Simulation summary

- CdTi2Mo in #123: PET-OMat-S (machine-learned potential) shear modulus (VRH average) 39.81 GPa, aggregate Young's modulus Y (VRH) 106.5 GPa, elastic constant C11 199.4 GPa, elastic constant C12 87.34 GPa, elastic constant C13 77.87 GPa, elastic constant C33 125.0 GPa
- B3As2Sb in #44: HSE06 hybrid DFT computed bandgap energy 1.5 eV
- MgHg4S4Se in #160, biaxially strained by -1.6% in the (0001) plane: r2SCAN meta-GGA strain component in the direction normal to (0001) 1.533 %
- 8H-ZnS in P63mc, -1.2% biaxial strain in the (10-10) plane: HSE06 hybrid DFT computed minimum direct band gap 3.342 eV, ΔE vs. the undeformed cell 2.455 meV per atom, half-trace of the in-plane stress tensor (compression negative) -1.652 GPa [expt.: unstrained ZnS (8H, P63mc): band gap 3.83 eV]
- KNaCa2F2Br4 in #38: GGA-PBEsol θ_D from the mean sound velocity 202.5 K
- Pt2Mo-type VNi2 in Immm, -2.4% biaxial strain in the (001) plane, other dimensions held: DFT-LDA computed bandgap energy 0.0 eV
- Au5Sn in R32: HISS lowest optical phonon frequency at Γ (imaginary shown as negative) 40.00 cm-1
- B3Al2P2Sb3 in #160: PET-MAD-S 1.6 (machine-learned potential) V/N 19 Å³ per atom
- Ni3Sn in #139: HSE06 hybrid DFT V/N 13 Å³ per atom [expt.: Ni3Sn (Fm-3m): volume 13.37 Å³/atom (diffraction)]
- PtSn2Se6 in #148: mBEEF electron effective mass m* 0.53 m_0
- Mn2CoGe in #216, shear strain of +3% between the [110] and [001] directions: PBEsol+DMFT maximum PM-phase persistent d-shell moment 3.323 Bohr magnetons, instantaneous d-shell moment (maximum over sites) 3.526 Bohr magnetons
- Co2SbAsTe2 in P21: GGA-PBEsol shear modulus (VRH average) 81.35 GPa, aggregate Young's modulus Y (VRH) 198.7 GPa, isotropic Poisson ratio (VRH) 0.221, longitudinal acoustic velocity (polycrystalline average) 5.162 km/s, v_t (polycrystal) 3.089 km/s
- Ba4CaTe5 in I4/mmm: vdW-DF2 formation energy -1.9 eV/atom
- In5GaP6 in #21: HSE06 hybrid DFT computed bandgap energy 1.5 eV
- TiMnRhSi in #216: MACE-MPA-0 (machine-learned potential) V/N 13 Å³ per atom
- InB3P2As2 in #8: r2SCAN meta-GGA formation energy 0.0 eV/atom
- Ti3Co4Zn in R-3m: GGA-PBEsol total magnetic moment per atom 0.2 Bohr magnetons per atom
- Sc6Co2Ni3Pt in I4mm: r2SCAN meta-GGA (remark: doubtful) v_t (polycrystal) 2.982 km/s, θ_D from the mean sound velocity 392.8 K
- MgMo2O4 in #227, P = 12 GPa: PET-OMAD-S (machine-learned potential) V/N 10 Å³ per atom
- Cd2Nb2S7 in #12: HSE06 hybrid DFT formation energy -0.7 eV/atom
- MgCdHgZnTe4 in #6: GW (G0W0@r2SCAN) computed minimum direct band gap 1.705 eV
- Li5VO5 in C2/m: HSE06 hybrid DFT computed minimum direct band gap 3.025 eV
- CaAuAlSi2 in I-4m2: GGA-PBEsol N(E) within ~0.2 eV of E_F 0.236 states/eV per atom
- La2Al3Sn in #25: r2SCAN meta-GGA density ρ 5.029 g cm⁻³, average nearest-neighbor distance 2.839 angstrom, unit-cell parameter a 4.488 angstrom, length of lattice vector b 4.500 angstrom, cell parameter along the c axis 7.806 angstrom, mean distance d_avg of the 3 nearest atoms from the Sn site 2.661 angstrom
- Na2LiNb3O6 in #8: MACE-MPA-0 (machine-learned potential) formation energy -2.2 eV/atom
- ordered ZnS0.75Te0.25 in #160, uniaxially strained by -3% along [0001]: PET-OMAD-S (machine-learned potential) ΔE vs. the undeformed cell 6.368 meV per atom, axial stress under uniaxial loading (tensile positive) -3.195 GPa
- Ba3La3AlGa2Si3 in C2: r2SCAN meta-GGA (remark: without LO-TO splitting) ω_max(Γ) 326 cm-1
- TiNbAl in Imm2: GGA-PBEsol V/N 17 Å³ per atom
- Ta2Mo3 in R-3m: LDA (VWN) computed bandgap energy 0.0 eV
- MgTe (magnesium telluride) in #160: r2SCAN+D4 V/N 33 Å³ per atom [expt.: MgTe (P63mc): volume 32.42 Å³/atom (diffraction)]
- NiPtGeO6 in #8: GGA-PBEsol electron effective mass m* 1.61 m_0
- rock-salt magnesium oxide, uniaxially strained by +2.25% along [111]: optPBE-vdW ΔE vs. the undeformed cell 4.809 meV per atom, axial stress under uniaxial loading (tensile positive) 7.462 GPa